Calculations on Na3VO4 (P63mc) with DFT-r2SCAN yield a ΔHf of -2.30 eV/atom. In the lab, Na3VO4 (phase not stated) shows a formation enthalpy of -2.2774 eV/atom (298 K). Calculations on Sc2Se3 (scandium(III) selenide) (C2/m) with r2SCAN+rVV10 yield a ΔHf of -1.97 eV/atom. Calculations on YHfPt6 (R-3m) with DFT-r2SCAN yield a ΔHf of -1.09 eV/atom. Calculations on NiSn2Te3 (Pc) with r2SCAN+rVV10 yield a ΔHf of -0.22 eV/atom. With DFT-r2SCAN, we obtain for Cu5NiAl6Se10S2 (Pmm2) a ΔHf of -0.75 eV/atom. With r2SCAN+U+rVV10, we obtain for CuCoVO4 (Imma) a ΔHf of -1.66 eV/atom. Calculations on Mn2PdBi2 (P3m1) with r2SCAN+rVV10 yield a ΔHf of -0.19 eV/atom. With DFT-r2SCAN, we obtain for Mn3Ni24Sn5 (Pm-3m) a ΔHf of -0.12 eV/atom. Calculations on MnAuNbS4 (P3m1) with r2SCAN+rVV10 yield a ΔHf of -0.88 eV/atom. Calculations on Mn13Pd7Ga (Imm2) with DFT-r2SCAN yield a ΔHf of -0.37 eV/atom. With DFT-r2SCAN, we obtain for ThN (Pm-3m) a ΔHf of -0.94 eV/atom. Experimentally, ThN (cubic, Fm-3m) has a formation enthalpy of -378.7 kJ/mol (298 K). With DFT-r2SCAN, we obtain for PtSiO4 (R-3m) a ΔHf of -1.43 eV/atom. Calculations on Ge3ReO8 (Pmn2_1) with DFT-HSE06 yield a ΔHf of -1.60 eV/atom. With DFT-r2SCAN, we obtain for Ni5AlP (P4/mmm) a ΔHf of -0.54 eV/atom. Calculations on Nb5O7 (P4/mmm) with DFT-r2SCAN yield a ΔHf of -2.48 eV/atom. Calculations on TiTaOs8 (Pm) with DFT-r2SCAN yield a ΔHf of -0.10 eV/atom. Calculations on HfWO5 (P-1) with HSE06+D3 yield a ΔHf of -2.72 eV/atom. With r2SCANh, we obtain for MgZnS2 (I-42d) a ΔHf of -1.34 eV/atom. With DFT-PBEsol, we obtain for LiFe3PdAl5 (R3m) a ΔHf of -0.42 eV/atom. Calculations on Fe6Pd (I4/mmm) with DFT-r2SCAN yield a ΔHf of -0.04 eV/atom. Calculations on PtGe2 (platinum digermanide) (Fm-3m) (no spin) with DFT-r2SCAN yield a ΔHf of -0.27 eV/atom. With DFT-r2SCAN, we obtain for ZrFeAl4 (P4/mmm) (no spin) a ΔHf of -0.39 eV/atom. With DFT-r2SCAN, we obtain for HfV6Rh (P4/nmm) a ΔHf of -0.20 eV/atom. Calculations on Cu2ZnGa (Pmn21) (no spin) with DFT-r2SCAN yield a ΔHf of -0.10 eV/atom. Calculations on ScCrF5 (Imma) with r2SCAN+U yield a ΔHf of -3.54 eV/atom. With r2SCAN0, we obtain for Li2Ca2NdYF12 (Pc) a ΔHf of -4.18 eV/atom. With DFT-r2SCAN, we obtain for Sc9O3N7 (Cm) a ΔHf of -2.56 eV/atom. With DFT-r2SCAN, we obtain for Nb8Si (C2/m) a ΔHf of -0.21 eV/atom. With DFT-r2SCAN, we obtain for ScFe (R-3m) a ΔHf of -0.08 eV/atom. With r2SCAN+rVV10, we obtain for full-Heusler Co2MnSi a ΔHf of -0.51 eV/atom. When it is measured, the formation enthalpy is -169.6 kJ/mol (powder, 298 K, high-temperature direct synthesis calorimetry). With r2SCAN+rVV10, we obtain for TlGaSe2 (thallium gallium diselenide) (C2/m) a ΔHf of -0.62 eV/atom. With r2SCAN+rVV10, we obtain for cotunnite hafnium dioxide (Pnma) a ΔHf of -3.77 eV/atom. In experiments on HfO2 (monoclinic, P21/c), the formation enthalpy is -1144.7 kJ/mol (298 K).